r2SCAN run on MgCaF₄ [C2/c] finished: bulk modulus = 85 GPa
r2SCAN+DMFT at 600 K with a fixed double counting run on CoMn₈ [I4/mmm] finished: magnetic ions' share of the states at the poorer edge of the gap by DMFT, taken as 0 if there is no gap or a wide band sets it = 0.00 %, mean lasting moment of the Mn atoms by DMFT = 3.04 μB
r2SCAN run on Gd3As2Te [P-3m1] finished: volume = 27.0 Å³/atom
r2SCAN run on geikielite (TiMgO₃), (101̄7) surface plane finished: surface energy = 1.19 J/m2
r2SCAN+U run on Mo₂ZnCuO₈ [P1] (remark: the magnetic order is undecided) finished: magnetic moment = 0.08 μB/atom
DD-RSH-CAM run on Ca2PN3 [Cmce] finished: calculated band gap = 4.68 eV
r2SCAN run on TaScN₂ [P6₃/mmc], (0001) surface plane finished: surface energy = 3.19 J/m2
the RPA on the bulk modulus (on r2SCAN's orbitals) run on monoclinic wolframite NbScO₄ finished: bulk modulus by the RPA = 186 GPa
r2SCAN run on Sr5Ga2 [C2/c] finished: largest atomic moment = 0.22 μB, magnetisation = 0.00 T, size of the spin polarisation at Fermi level = 94 %, lead of parallel spins over the best other order = 15 meV per magnetic atom
r2SCAN run on orthorhombic NiLuO₃ finished: largest atomic moment = 1.33 μB, magnetisation = 0.23 T, lead of parallel spins over the best other order = 12 meV per magnetic atom [measured: ordered moment = 1.4 μB (for Ni, the larger of two Ni sites' moments, at 2 K, by neutron diffraction, on a powder)]
r2SCAN run on Cr₃CoMg₂S₈ [R3̄m] finished: volume = 18.3 Å³/atom
r2SCAN run on WSi [P213], (211) surface finished: surface energy = 2.63 J/m2
r2SCAN run on YCo3 [Cmcm], (010) surface finished: surface energy = 1.55 J/m2
r2SCAN run on Zr3V4Fe2 [P-1] finished: magnetic moment = 0.03 μB/atom
r2SCAN run on ZnHf₂B₂ [P6̄m2] finished: volume = 13.8 Å³/atom
r2SCAN+rVV10 run on Rh₂BaGe₄S₆ [Pbca] finished: volume = 19.8 Å³/atom [measured: volume = 19.70 Å³/atom (293 K, diffraction)]
diffusion Monte Carlo on cohesion (with LDA's fixed nodes, against r2SCAN) run on MgS₂O₇ [P1̄] finished: correction by diffusion Monte Carlo to the cohesive energy = -0.10 eV per atom
AFQMC on cohesion (against r2SCAN+rVV10) run on Ga₃AgAs₂Se₂ [P4̄m2] finished: correction by AFQMC to the cohesive energy = -0.10 eV per atom
PBE0 run on Fe₄O₅ [Cmcm] finished: volume = 9.9 Å³/atom [measured: volume = 9.94 Å³/atom (diffraction)]
r2SCAN+rVV10 run on In₂BaTe₂S₂ [F222] finished: magnetic moment = 0.00 μB/atom
r2SCAN, intrinsic part, bands filled at 300 K run on Pt₄CaGe₂ [P4₂/mnm] finished: spin Hall conductivity in r2SCAN = 448 ħ/e S/cm, spin Hall conductivity in r2SCAN with the spin along its own flow = 190 ħ/e S/cm
r2SCAN run on NiIrO4 [I41md] finished: formation energy = -0.96 eV/atom
a Pourbaix diagram (r2SCAN, with tabulated energies of ions and oxides) run on Ti3CN2 [Immm] finished: share of its atoms other than O and H that dissolve or leave as gas at pH 0 and 0 V = 100 %, volume of the solids with oxygen that it turns into at pH 0 and 0 V, over its own = 0.0, driving force to decompose in water at pH 0 and 0 V = 1.34 eV per atom
HSE06 run on Sr₂OTe [P4/nmm] finished: calculated band gap = 2.84 eV
r2SCAN+rVV10 run on CsGe₃As₃ [Pnma] finished: shear modulus = 20 GPa, Young's modulus = 47 GPa
r2SCAN with the coupling to phonons run on CoW₂B₂ [Immm] finished: Sommerfeld coefficient γ in r2SCAN = 7.93 mJ/(mol K²)
LDA run on GaMo₂C MAX phase finished: volume = 12.8 Å³/atom
r2SCAN+rVV10 run on chalcopyrite AlLiTe₂ finished: shear modulus = 14 GPa, Young's modulus = 37 GPa
r2SCAN run on Al₃Ti₁₀Sb₃ [P6̄2m], (101̄0) surface plane finished: work function = 4.33 eV
r2SCAN run on Ni₃Fe₅ [P4/mmm] finished: formation energy = -0.06 eV/atom
r2SCAN run on beryl (Al₂Be₃Si₆O₁₈) finished: magnetic moment = 0.00 μB/atom
r2SCAN run on Ga₂Co₃ [P4/mmm], (111) surface plane finished: surface energy = 1.83 J/m2